Computed values

| Formula | Space group | Case | lab value | Method | Remark | Result |
|---|---|---|---|---|---|---|
| Ga₃In₅Te₃Se₅ | P1 | - | - | HSE06+D3(BJ) | - | calculated maximum gap around the Fermi energy 1.028 eV; calculated gap between the highest occupied and lowest unoccupied levels 1.028 eV |
| Ba₃As₂P | P6̄2m | - | - | PBEsol | - | calculated maximum gap around the Fermi energy 0.300 eV; calculated gap between the highest occupied and lowest unoccupied levels 0.300 eV |
| FeTeO₃F | P2₁/c | neutral V_O center (site 1 of 3), periodic cell with 48 atoms | - | r²SCAN | not the ground state | calculated maximum gap around the Fermi energy 1.267 eV; calculated gap between the highest occupied and lowest unoccupied levels 0.139 eV |
| MgBaSiS₄ | P2₁/m | neutral Sᵢ center, periodic cell with 28 atoms | - | DD-r2SCANH | - | calculated maximum gap around the Fermi energy 4.716 eV; calculated gap between the highest occupied and lowest unoccupied levels 4.716 eV |
| NbTa₂SbO₁₀ | Cm | neutral Oᵢ center, periodic cell with 28 atoms | - | LDA | - | calculated maximum gap around the Fermi energy 2.265 eV; calculated gap between the highest occupied and lowest unoccupied levels 2.265 eV |
| Cu₃FrS₂ | P3̄m1 | - | - | HSEsol | - | calculated maximum gap around the Fermi energy 2.644 eV; calculated gap between the highest occupied and lowest unoccupied levels 2.644 eV |
| Ag₂CaO₄ | I4₁/a | Pd_Ag center, 1 in every 8 substituted | - | SCAN+rVV10 | doubtful | calculated maximum gap around the Fermi energy 0.488 eV |
| YAG (Al₅Y₃O₁₂) | - | - | band gap 6.5 eV (garnet, 298 K) | HSE06 | - | calculated maximum gap around the Fermi energy 6.288 eV; calculated gap between the highest occupied and lowest unoccupied levels 6.288 eV |
| cinnabar-type HgSe | - | Mg_Hg center, 1 in every 12 substituted | undoped HgSe (F-43m): band gap 0.0 eV (zero-gap material) | r²SCAN | - | calculated maximum gap around the Fermi energy 1.024 eV; calculated gap between the highest occupied and lowest unoccupied levels 1.024 eV |
| Sn₂Sr₃O₇ | Cmcm | - | - | HSE06 | - | calculated maximum gap around the Fermi energy 4.139 eV; calculated gap between the highest occupied and lowest unoccupied levels 4.139 eV |
| Bi₃LuO₆ | R3̄ | S_O center (4-fold site), 1 in every 24 substituted | - | HSE06 | - | calculated maximum gap around the Fermi energy 3.097 eV; calculated gap between the highest occupied and lowest unoccupied levels 3.097 eV |
| ordered WS₁.₅Se₀.₅ | Imm2 | neutral V_Se center, periodic cell with 24 atoms | - | DD-PBE0 | - | calculated maximum gap around the Fermi energy 0.901 eV; calculated gap between the highest occupied and lowest unoccupied levels 0.901 eV |
| hexagonal BiK₃ | P6₃/mmc | - | - | HSE06 | - | calculated maximum gap around the Fermi energy 0.565 eV; calculated gap between the highest occupied and lowest unoccupied levels 0.565 eV |
| AlICl₆ | P2₁ | Br_Cl center (site 6 of 6), 1 in every 24 substituted | - | rVV10 | - | calculated maximum gap around the Fermi energy 1.886 eV; calculated gap between the highest occupied and lowest unoccupied levels 1.886 eV |
| ZrAgScS₄ | Imma | neutral V_Ag center, periodic cell with 28 atoms | - | optB88-vdW | - | calculated maximum gap around the Fermi energy 0.740 eV; calculated gap between the highest occupied and lowest unoccupied levels 0.000 eV |
| Re₃Cl₈F | Cm | distant dopant pair | - | DSH | - | calculated maximum gap around the Fermi energy 2.209 eV; calculated gap between the highest occupied and lowest unoccupied levels 2.209 eV |
| orthorhombic TiCaO₃ | - | Mo_Ti center, 25% Mo doping | undoped TiCaO3 (orthorhombic perovskite, Pnma): band gap 3.62 eV (powder, 300 K, UV-vis diffuse reflectance) | AM05 | - | calculated maximum gap around the Fermi energy 1.993 eV; calculated gap between the highest occupied and lowest unoccupied levels 0.000 eV |
| GaPOS₃ | P1 | neutral P_Ga center, periodic cell with 36 atoms | - | PBEsol | - | calculated maximum gap around the Fermi energy 1.834 eV; calculated gap between the highest occupied and lowest unoccupied levels 1.834 eV |
| triclinic CaSi₂O₅ | - | Bi_Si center (site 2 of 5), 1 in every 8 substituted | - | PBEsol | - | calculated maximum gap around the Fermi energy 4.108 eV; calculated gap between the highest occupied and lowest unoccupied levels 0.099 eV |
| ordered AlP₀.₅As₀.₅ | Pca2₁ | - | - | r2SCAN+D3(BJ) | - | calculated maximum gap around the Fermi energy 1.109 eV; calculated gap between the highest occupied and lowest unoccupied levels 1.109 eV |
| InGa2N3 | Pmn21 | - | - | HSE06 | - | calculated maximum gap around the Fermi energy 1.677 eV; calculated gap between the highest occupied and lowest unoccupied levels 1.677 eV |
| NbRbCl₆ | R3̄m | Se_Cl center, 1 in every 24 substituted | - | DD-r2SCANH | - | calculated maximum gap around the Fermi energy 3.328 eV; calculated gap between the highest occupied and lowest unoccupied levels 3.328 eV; net spin magnetic moment per cell 1 μ_B; highest spin magnetic moment among all atomic sites 0.581 μ_B |
| LiCl₂ | P1̄ | neutral V_Cl center (1-fold site), periodic cell with 24 atoms | - | evGW0@r2SCAN | doubtful | calculated maximum gap around the Fermi energy 4.758 eV |
| β-SeO₂ | - | - | - | B3PW91 | - | calculated maximum gap around the Fermi energy 5.483 eV; calculated gap between the highest occupied and lowest unoccupied levels 5.483 eV |